{"formula": "Ca2Pd4Ga3Sb", "sg": "P-4m2", "case": "neutral Pd vacancy (site 2 of 3), 30-atom cell, from the pure elements", "xc": "HSE06", "remark": "doubtful: it includes the strain energy of another functional's geometry", "E_f [eV]": 1.47}
{"formula": "Fe₃Sn", "sg": "P6₃/mmc", "xc": "PBEsol+SOC", "magnetic moment per atom [μB per atom]": 1.64, "experimental value": "saturation moment per atom = 1.7 μB (single crystal, 2 K, SQUID magnetometry)"}
{"formula": "CsTaP₂O₈", "sg": "C2/m", "case": "neutral Pᵢ center, 48-atom cell", "xc": "PBEsol", "cell spin magnetic moment [μB]": 1, "maximum atom-resolved spin moment [μB]": 0.194}
{"formula": "3R beta-CuCNS", "case": "vanadium incorporated on the copper sublattice, 12.5% V", "xc": "r²SCAN", "cell parameter a [angstrom]": 3.792, "lattice constant c [angstrom]": 16.53, "mean nearest-neighbor distance dNN of the dopant site [angstrom]": 1.968, "atomic volume change ΔΩ/Ω0 [%]": 1.192}
{"formula": "La₂BiS(112̄0) surface", "sg": "R3̄m", "case": "10.9 Å film", "xc": "SOGGA", "remark": "doubtful: it includes the strain energy of another functional's geometry", "specific surface energy [J m⁻²]": 0.94}
{"formula": "ZrNbTi₆Si₈", "sg": "P2/m", "case": "neutral V_{Ti} center (site 4 of 4), 32-atom cell, from the pure elements", "xc": "LDA", "remark": "doubtful: it includes the strain energy of another functional's geometry", "E_f [eV]": 2.24}
{"formula": "Ge₂STe(112̄0) surface", "sg": "R3m", "case": "8.0 Å film", "xc": "HSE06", "ionization energy [eV]": 5.06}
{"formula": "Li₃AgF₄", "sg": "Pm3̄m", "xc": "WC", "electron effective mass m* [m0]": 0.56}
{"formula": "MgAg2Sn", "sg": "P4/mmm", "case": "In substituting for Sn, 1 in 8", "xc": "PBEsol", "remark": "doubtful", "substitution energy [eV]": 0.01}
{"formula": "ε-indium monoselenide", "case": "nanosheet, 1 layer", "xc": "HSE06@PBE", "ionization energy [eV]": 6.38}
{"formula": "K₃LaF₆(010) surface", "sg": "C2/m", "case": "10.0 Å film", "xc": "HISS+SOC", "theoretical Eg [eV]": 8.00}
{"formula": "RhCo₃Ni₂(112̄0) surface", "sg": "P3m1", "case": "5.1 Å film", "xc": "PBEsol", "average distance from each atom to its closest neighbor [angstrom]": 2.381, "slab thickness between the outermost nuclei [angstrom]": 4.034, "minimum nearest-neighbour distance [angstrom]": 2.338}
{"formula": "TiMoC₂", "sg": "R3̄m", "xc": "PBEsol", "N(E) within ~0.2 eV of EF [states/eV per atom]": 0.324, "⟨vF⟩ [10⁵ m/s]": 5.389}
{"formula": "Mg₅Cu", "case": "(101̄0)-oriented slab, about 9 Å thick ({11-20} on the underlying hexagonal axes), with In for the outermost Mg", "xc": "PBEsol", "average distance from each atom to its closest neighbor [angstrom]": 2.849, "vertical distance between the top and bottom atoms [angstrom]": 7.679, "substituent–host nearest-neighbor distance in the film [angstrom]": 2.890}
{"formula": "ZrSnS₄(100) surface", "sg": "P2₁", "case": "6.2 Å film", "xc": "HSE12", "theoretical lowest direct band-gap energy E_dir [eV]": 2.876}
{"formula": "trirutile-type nickel tantalate", "xc": "HSE06", "theoretical largest spacing between adjacent energy levels near the Fermi level [eV]": 4.392, "theoretical energy of the lowest unoccupied state relative to the highest occupied state [eV]": 4.392, "maximum atom-resolved spin moment [μB]": 1.755, "experimental value": "ordered moment = 1.6 μB (for Ni, 1.5 K, neutron powder diffraction)"}